{"compound": "orthorhombic ordered Ga0.75Al0.25P", "space_group": "Amm2, No. 38", "system": "-1% biaxial strain in the (001) plane", "method": "GFN1-xTB (tight binding)", "energy relative to the unstrained cell [meV/atom]": 1.503, "mean in-plane stress, positive in tension [GPa]": -1.097}
{"compound": "rhombohedral NiFe3O6", "space_group": "R3, No. 146", "method": "DFT-PBEsol", "remark": "doubtful", "density of states within about 0.2 eV of the Fermi level [states/eV per atom]": 0.713, "spin polarisation near the Fermi level [%]": -95.20, "largest spin moment on one atom [μB]": 1.060}
{"compound": "orthorhombic PbBi2TiO6", "space_group": "Pmm2, No. 25", "method": "DFT (r2SCAN)", "energy of formation [eV per atom]": -1.8}
{"compound": "SnO", "space_group": "Pmn21", "system": "-3% biaxial strain in the (010) plane, other dimensions held", "method": "r2SCAN+rVV10", "energy relative to the unstrained cell [meV/atom]": 9.656, "mean in-plane stress, positive in tension [GPa]": -2.935}
{"compound": "HgPb3STe3", "space_group": "Pmm2", "method": "DFT (LDA)", "bulk modulus [GPa]": 41}
{"compound": "orthorhombic ZrTiN", "space_group": "Pmn2_1, No. 31", "method": "PET-OMat-S (machine-learned potential)", "energy of formation [eV per atom]": -1.3}
{"compound": "trigonal VMoN2", "space_group": "P-3m1, No. 164", "method": "DFT-PBEsol", "density of states within about 0.2 eV of the Fermi level [states/eV per atom]": 0.465}
{"compound": "SnPbSi6", "space_group": "R3m", "method": "DFT (LDA)", "lowest optical phonon at the zone centre (negative if imaginary) [cm⁻¹]": 48.29}
{"compound": "monoclinic TaPtS4", "space_group": "P2/m, No. 10", "system": "at 1 GPa", "method": "PBE+D3(BJ)", "volume [Å³ per atom]": 19}
{"compound": "orthorhombic ordered Mg0.75Zn0.25O", "space_group": "Pmmm, No. 47", "system": "-3% uniaxial strain along [100], other dimensions held", "method": "PET-MAD-S 1.6 (machine-learned potential)", "energy relative to the unstrained cell [meV/atom]": 9.470, "uniaxial stress, positive in tension [GPa]": -11.12}
{"compound": "In2SSe2", "space_group": "P-3m1", "system": "+2% biaxial strain in the (0001) plane", "method": "PET-OMat-S+D3(BJ) (machine-learned potential)", "energy relative to the unstrained cell [meV/atom]": 6.916, "mean in-plane stress, positive in tension [GPa]": 2.215}
{"compound": "monoclinic SiBr4", "space_group": "P2_1/c, No. 14", "method": "DFT (LDA)", "mean electron mass [electron masses]": 0.77}
{"compound": "hexagonal TaInS2", "space_group": "P-6m2, No. 187", "method": "TPSS", "density of states within about 0.2 eV of the Fermi level [states/eV per atom]": 0.370, "mean Fermi velocity [10⁵ m/s]": 4.974}
{"compound": "cubic perovskite PbSnO3", "method": "GW (G0W0@LDA)", "calculated band gap [eV]": 2.4, "observed": "PbSnO3 (Fd-3m): band gap = 2.8 eV (powder, UV-vis diffuse reflectance)"}
{"compound": "monoclinic Ti4Nb4Si5Ge3", "space_group": "Pm, No. 6", "method": "DFT-PBEsol", "lattice constant a [Å]": 8.804, "lattice constant b [Å]": 3.550, "lattice constant c [Å]": 8.839, "density [g/cm³]": 6.233, "mean distance to the nearest neighbour [Å]": 2.572, "β of the conventional cell [°]": 117.3}
{"compound": "tetragonal GeSi5", "space_group": "I-4m2, No. 119", "method": "GFN1-xTB (tight binding)", "remark": "without LO-TO splitting", "top optical phonon [cm⁻¹]": 439}